Computed values

crystal & symmetry & case & method & remark & result & lab value \\
\hline
CsNO$_3$ & P3$_1$, #144 & - & LAK & - & calculated band gap E$_g$ 4.1 eV & - \\
hcp Hf & P6$_3$/mmc, #194 & - & r²SCAN & - & longitudinal wave velocity v$_l$ 3.82 km/s; speed of sound (shear) 2.16 km/s; characteristic Debye temperature Θ 254 K & longitudinal speed of sound 3671 m/s, transverse speed of sound 2000 m/s (hcp), Debye temperature 252 K (hex) \\
Yb$_2$Ni$_{12}$P$_7$ & P$\bar{6}$, #174 & - & B3LYP & - & cell parameter a 9.128 Å; c lattice constant 3.704 Å & a = 9.051, c = 3.658 Å (diffraction) \\
cubic Cs$_2$SnBr$_6$ & - & - & r2SCAN+rVV10, corrected for spin-orbit coupling & - & calculated direct band gap 1.57 eV & - \\
LaSbS$_2$Br$_2$ & P2$_1$/c, #14 & - & LDA & - & calculated band gap E$_g$ 2.0 eV & - \\
ErCl$_3$ & C2/m, #12 & - & r2SCAN+D3 & 4f levels left out & calculated direct band gap 5.36 eV & - \\
HfAu3 & Pmmn & - & OFR2 & - & formation enthalpy -0.5 eV atom⁻¹ & - \\
rock-salt NaCl & Fm$\bar{3}$m, #225 & - & BLYP & - & TO(Γ) frequency 138 1/cm & zone-centre TO phonon 164 cm⁻¹ (300 K, reststrahlen frequency) \\
MnP-type CrAs & - & - & PBE+D3 & - & formation enthalpy -0.2 eV atom⁻¹ & - \\
rock-salt RbBr & Fm$\bar{3}$m, #225 & - & HSE & - & total (electronic + ionic) dielectric constant 5 & static permittivity 5 (rock salt) \\
FeSO$_4$ & Pnma, #62 & - & vdW-DF2 & - & site-resolved spin magnetic moment of Fe 3.31 μB & FeSO4 (orthorhombic, Cmcm): ordered moment 4.1 μB (for Fe, 4.2 K) \\
Li$_2$Pd$_3$B & P4$_3$32, #212 & - & RPBE & - & cell parameter a 6.879 Å & a = 6.7 Å (polycrystal, electron diffraction) \\
monoclinic CuMnO$_2$ & - & - & r2SCAN0 & - & bulk modulus B$_0$ 138 GPa & bulk modulus 116 GPa (monoclinic distorted delafossite, powder, synchrotron XRD in diamond anvil cell) \\
Cs3Bi2Br9 & P-3m1 & - & r2SCAN+D4 & - & atomic volume 39 Å³ per atom & volume 38.79 Å³/atom (diffraction) \\
BaFe$_2$Se$_3$ & Pnma, #62 & - & r2SCANh & - & site-resolved spin magnetic moment of Fe 3.35 μB & ordered moment 2.8 μB (orthorhombic Pnma, powder, for Fe, neutron scattering) \\
RbCaF$_3$ & Pm$\bar{3}$m, #221 & - & optB88-vdW & - & effective isotropic shear modulus μ 29.4 GPa; orientation-averaged Young's modulus 74.7 GPa; Poisson's ratio (polycrystalline average) 0.271; C11 118 GPa; C12 22.4 GPa; C13 22.4 GPa & shear modulus 27.28 GPa (perovskite, 298 K, Hill average of measured single-crystal constants, ultrasonic pulse), Poisson's ratio 0.27 (perovskite, 298 K, Hill average of measured single-crystal constants, ultrasonic pulse) \\
URu2Si2 & I4/mmm & - & rev-vdW-DF2 & - & formation enthalpy -0.6 eV atom⁻¹ & - \\
wurtzite-stannite Cu$_2$CdGeS$_4$ & - & r²SCAN-relaxed geometry & mTASK & - & calculated band gap E$_g$ 1.5 eV & band gap 2.05 eV (orthorhombic wurtzite-like, quoted from earlier experiment) \\
pyrite-type NiS$_2$ & Pa$\bar{3}$, #205 & - & HSEsol & - & formation enthalpy -0.6 eV atom⁻¹ & formation enthalpy -131.38 kJ/mol (cubic, 298.15 K) \\
rock-salt SrO & Fm-3m & - & r2SCAN+D4 & - & total (electronic + ionic) dielectric constant 17 & static permittivity 13 \\
beta′-Ni$_2$TiAl & - & - & GGA-PBEsol & - & formation enthalpy -0.6 eV atom⁻¹ & - \\
BaB6 & Pm-3m & - & AM05 & - & atomic volume 11 Å³ per atom & volume 11.11 Å³/atom (diffraction) \\
NbS2Cl2 & C2/m & on the r2SCAN+rVV10 structure & DD-RSH-CAM with spin-orbit coupling & - & calculated band gap E$_g$ 3.0 eV & band gap 1.89 eV (single crystal, 298 K, indirect, optical absorption) \\
CdI2-type TiCl$_2$ & - & - & vdW-DF3-opt2 & - & atomic volume 19 Å³ per atom & - \\